DFT results

r2SCAN meta-GGA run on Ba (Im-3m), -2.4% uniaxial strain along [111] finished: density of electronic states g(E) within roughly 0.2 eV on either side of the Fermi level = 1.229 states/eV per atom, average Fermi velocity = 3.982 10⁵ m/s, Drude plasma energy ħω_p averaged over directions = 2.937 eV, Drude plasma frequency for light polarized in the basal plane = 2.971 eV, intraband plasma frequency ω_p (E ∥ c) = 2.866 eV, bulk resistivity × MFP, directional mean = 25.17 10⁻¹⁶ Ω m²
PET-OMat-S (machine-learned potential) run on NbVC (P3m1) finished: bulk elastic modulus = 207 GPa
DFT (PBEsol) run on rock-salt BaSe (Fm-3m), -0.5% biaxial strain in the (001) plane finished: speed of sound (longitudinal, polycrystalline) = 3.765 km s⁻¹, transverse wave speed c_T in a polycrystalline solid = 2.122 km s⁻¹, Debye temperature from elastic constants = 214.9 K
DFT (PBEsol) run on B1 SrTe, -3% uniaxial strain along [001] (remark: without LO-TO splitting) finished: maximum zone-center phonon frequency (no LO-TO splitting) = 148 cm^-1
PBEsol on HSE06 bands + spin-orbit coupling run on wurtzite ZnS, +2.25% biaxial strain in the (0001) plane finished: 300 K electron mobility averaged over x, y and z = 413.5 cm² V⁻¹ s⁻¹, average in-plane electron mobility at 300 K (strain plane) = 415.8 cm² V⁻¹ s⁻¹, 300 K electron mobility, perpendicular to the plane of strain = 408.7 cm² V⁻¹ s⁻¹, hole mobility at 300 K averaged over x, y and z = 54.66 cm² V⁻¹ s⁻¹, μ_h (strain-plane average, 300 K) = 34.18 cm² V⁻¹ s⁻¹, hole mobility μ_h normal to the plane of strain at 300 K = 95.61 cm² V⁻¹ s⁻¹ [lab value: unstrained ZnS (phase not stated): electron mobility 180 cm²/(V s) (298 K), hole mobility 10 cm²/(V s) (300 K, high purity)]
GFN1-xTB (tight binding) run on fcc Ir (Fm-3m) finished: volume per atom = 15.2 Å3/atom [lab value: volume 14.15 Å³/atom (diffraction)]
DFT (PBEsol) run on H-phase Ti2AlN, +1% biaxial strain in the (0001) plane finished: lattice strain Δd/d_0 of the (0001) planes = -0.614 %
DFT (PBE) run on layered α-LiAlO2 finished: volume per atom = 8.3 Å3/atom [lab value: LiAlO2 (P41212): volume 10.52 Å³/atom (diffraction)]
HSE06 hybrid DFT run on cooperite (PtS), -2.25% uniaxial strain along [001], other dimensions held finished: theoretical band gap E_g = 1.76 eV [lab value: unstrained PtS (P42/mmc): band gap 0.64 eV (thermal gap)]
PBE+D3(BJ)+SOC run on rock-salt BaS (Fm-3m), -0.5% biaxial strain in the (001) plane finished: theoretical band gap E_g = 2.08 eV [lab value: unstrained BaS (NaCl type, Fm-3m): band gap 3.81 eV (single crystal, 2 K, indirect, X conduction band to Γ valence band)]
DFT (PBE) run on Zr2MoC (P63/mmc) finished: density of electronic states g(E) within roughly 0.2 eV on either side of the Fermi level = 0.976 states/eV per atom
r2SCAN meta-GGA run on AgBr (F-43m) finished: theoretical band gap E_g = 1.49 eV [lab value: AgBr (Fm-3m): band gap 2.5 eV (powder, UV-vis diffuse reflectance)]
DFT (PBEsol) run on dolomite CaMgC2O6 (R-3) finished: bulk elastic modulus = 97 GPa [lab value: bulk modulus 94 GPa (single crystal, single-crystal X-ray compression)]
DFT (PBEsol) run on WVGe2Si2 (P4/mmm) finished: elastic constant C33 = 407.1 GPa, elastic constant C44 = 185.3 GPa, Drude plasma energy ħω_p averaged over directions = 3.287 eV, Drude plasma frequency for light polarized in the basal plane = 3.780 eV, intraband plasma frequency ω_p (E ∥ c) = 1.958 eV, bulk resistivity × MFP, directional mean = 21.33 10⁻¹⁶ Ω m²
DFT (PBEsol) run on AgCuTi2 (P3m1), on the lattice of AgCuAl2 finished: density of electronic states g(E) within roughly 0.2 eV on either side of the Fermi level = 0.806 states/eV per atom, average Fermi velocity = 2.043 10⁵ m/s, Drude plasma energy ħω_p averaged over directions = 2.274 eV, Drude plasma frequency for light polarized in the basal plane = 2.325 eV, intraband plasma frequency ω_p (E ∥ c) = 2.169 eV, bulk resistivity × MFP, directional mean = 22.04 10⁻¹⁶ Ω m²
DFT (PBEsol) run on hcp Mg, +4.5% biaxial strain in the (10-10) plane, other dimensions held (remark: doubtful; without LO-TO splitting) finished: maximum zone-center phonon frequency (no LO-TO splitting) = 208 cm^-1 [lab value: unstrained Mg (hcp, P63/mmc): highest zone-centre phonon 7.23 THz (290 K, Γ3+ mode, from force-constant fit to measured phonon data)]